DFT results

- B2 AlRh, with the lattice vectors of MnRh: PBEsol (remark: doubtful) average band velocity magnitude at E_F 5.031 10⁵ m/s
- layered hexagonal scandium mononitride: LDA calculated minimum direct band gap 0.966 eV; vs measured: ScN (rock-salt, Fm-3m): smallest direct gap 2.1 eV
- MnFePtNi (space group Pmmm), ε_[001] = -3%, uniaxial: PBEsol lattice parameter a 3.684 angstrom, unit-cell edge length b 3.706 angstrom, unit-cell edge length c 3.570 angstrom, mass per unit volume 12.42 g/cc, mean nearest-neighbour (NN) spacing 2.565 angstrom, smallest first-neighbour distance of platinum 2.565 angstrom
- ScBi2FeO6 (space group R3), +3% biaxial strain in (0001), no Poisson relaxation: PBE0 max. atomic spin moment m_s 4.200 Bohr magnetons
- Ba2SrHf3O9 (space group Amm2), on the lattice of Ba2SrTi3O9: PBEsol mean nearest-neighbour (NN) spacing 2.138 angstrom, mean distance between the hafnium site and the 6 closest atoms 1.982 angstrom
- Ag2CuSn (space group Pm): PET-MAD-S 1.6 (machine-learned potential) volume per atom 17.3 A^3/atom
- Ga2AlBN4 (space group Pm): HSE06@PBE calculated VBM–CBM gap 4.27 eV
- Ca2ScNbO6 (space group Pmm2): PBEsol volume per atom 13.1 A^3/atom
- titanium (space group Fm-3m), ε_[110] = -0.8%, uniaxial: GFN1-xTB (tight binding) volume per atom 18.2 A^3/atom; vs measured: unstrained Ti (P63/mmc): volume 17.66 Å³/atom (diffraction)
- Ni3Al4 (space group C2/m), +0.5% uniaxial strain along [001]: LDA density of states within about 0.2 eV of the Fermi energy 0.474 states/eV per atom
- InGa5PAs5 (space group Cm), +3% (010) biaxial strain: PBE E_strain 16.26 meV per atom, mean in-plane stress (negative in compression) 3.602 GPa
- hafnium germanate (space group Cmmm), with the lattice vectors of TiGeO4: HSE06 calculated minimum direct band gap 3.646 eV